DFT results

r²SCAN gives the (111) surface of L12 FeNi3 in Pm-3m (6.0 Å film) a work function φ of 5.09 eV.

PET-MAD-S 1.6+D3(BJ) (machine-learned potential) predicts that CuAgBr2 in P-4m2 has a Γ-point frequency of the computational cell's topmost phonon branch of 167.7 cm^-1.

BLYP gives the (110) surface of zinc-blende aluminum arsenide (10.1 Å film) an EA of 4.10 eV. When AlAs (F-43m) is measured, the electron affinity is 3.5 eV (approximate value).

GGA-PBEsol predicts that sodium-site lanthanum in NaCu2 in Fd-3m (1 in 8) has an average DOS within approximately ±0.4 eV of the Fermi level of 0.347 states/eV per atom.

GGA-PBEsol gives the (100) surface of CoNiGeSi in P2_1 (4.5 Å film) an average DOS within approximately ±0.2 eV of the Fermi level of 0.621 states/eV per atom.

GGA-PBE predicts that chromium-site magnesium in CrVO3 in R32 (1 in 8) has a cell parameter a of 4.938 Å, a cell parameter along the c axis of 14.01 Å, a mean dopant-site bond length (CN = 6) of 2.081 Å and a change in cell volume per atom of 0.252 %.

r²SCAN predicts that phosphorus-site germanium in ordered TaAs0.5P0.5 in Imm2 (1 in 9) (remark: doubtful: it includes the strain energy of another functional's geometry) has a substitutional energy of 1.76 eV.

PET-OMat-S (machine-learned potential) gives the (100) surface of Ga2AlAsSb2 in Imm2 (4.3 Å film) a surface energy σ of 0.43 J m⁻².

PBE0@PBE gives CsI3 in Pnma a computed bandgap of 3.36 eV. As measured, CsI3 (Pnma) has a band gap of 1.79 eV (single crystal).

CHGNet 0.3.0 (machine-learned potential) predicts that the (0001) surface of corundum-type indium oxide in R-3c (12.3 Å film) has a surface energy σ of 0.75 J m⁻².

GGA-PBEsol predicts that a neutral Cl-on-Br antisite in Li6O2ClBr in P4/mmm (40-atom cell, from the pure elements) has a formation energy of -0.42 eV.

GGA-PBE predicts that Sn3PtSe7S in Cm has a computed bandgap of 0.31 eV.

LDA gives ordered Ge0.125Si0.875 in R3 an average DOS within approximately ±0.4 eV of the Fermi level of 0.132 states/eV per atom.

GGA-PBEsol predicts that the (100) surface of Ru3Co in Imm2 (8.0 Å film) has a computed bandgap of 0.00 eV.

PET-OMat-S (machine-learned potential) gives ordered Al0.25Ga0.75P0.5As0.5 in R3m a Γ-point frequency of the computational cell's topmost phonon branch of 423.4 cm^-1.

r²SCAN gives an isolated sheet of ordered In0.5Ga0.5Se a cell parameter a of 3.893 Å, a length of lattice vector b of 10.55 Å and a distance between the outermost atomic planes of 3.264 Å.

r²SCAN predicts that a thin film exposing the (110) face of Hf2PtCu (about 9 Å thick) has a work function φ of 4.06 eV.

GGA-PBEsol predicts that the (110) surface of RuCoAl2 in P4/mmm (4.1 Å film) has a net magnetic moment μ of 0.30 Bohr magnetons per atom.

HSE predicts that Al2CTe in R3m has a computed width of the largest electronic gap close to EF of 0.445 eV and a computed electronic gap between occupied and empty levels of 0.445 eV.

GGA-PBE predicts that the (11-20) surface of ordered In0.5Ga0.5P0.5As0.5 in R3m (6.2 Å film) has a mean nearest-neighbour (NN) spacing of 2.464 Å, a slab thickness between the outermost nuclei of 4.887 Å and a minimum interatomic distance of 2.376 Å.

revPBE predicts that CaCu5 in P6/mmm has an average DOS within approximately ±0.4 eV of the Fermi level of 0.396 states/eV per atom.

r2SCAN+D3(BJ)-ATM predicts that a neutral yttrium interstitial in Y2BiO2 in I4/mmm (25-atom cell, from the pure elements) (remark: doubtful: it includes the strain energy of another functional's geometry) has a formation energy of 3.51 eV.

GGA-PBEsol predicts that ordered Sc0.5Al0.5Zr2N in P-6m2 has a volume per atom of 16.9 Å3/atom.

GGA-PBEsol gives the (11-20) surface of ScInO3 in R3c (8.1 Å film) an EA of 4.50 eV.

GGA-PBEsol gives aluminum-site zinc in ordered In0.75Al0.25P in R3m (1 in 4) a substitutional energy of 1.28 eV.

GGA-PBEsol gives oxygen-site nitrogen (3-fold site) in ordered Sn0.5Si0.5O2 in Cmmm (1 in 16) a cell parameter a of 6.303 Å, a length of lattice vector b of 6.465 Å, a cell parameter along the c axis of 2.962 Å, an avg. dopant–NN distance of 1.788 Å and a change in cell volume per atom of 0.998 %.

MACE-MPA-0 (machine-learned potential) predicts that sulfur-site phosphorus (5-fold site) in hexagonal copper(II) sulfide (1 in 18) has a substitutional energy of 0.87 eV.

GGA-PBE gives a neutral sulfur vacancy in wurtzite cadmium sulfide in P6_3mc (36-atom cell, S-rich) a formation energy of 2.60 eV.

HSE06@PBE predicts that the (010) surface of Mg2Zn4S3Te3 in Cm (18.5 Å film) has a VBM depth below vacuum of 5.76 eV.

GGA-PBE gives Si6C3Sn2Ge in Cm a computed bandgap of 0.00 eV.

HSE predicts that the (11-20) surface of CdHgZnSe3 in P3m1 (6.4 Å film) has a VBM depth below vacuum of 6.15 eV.

MACE-MPA-0 (machine-learned potential) predicts that gold-site gallium in L12 AuAg3 (1 in 8) has a substitutional energy of 0.06 eV.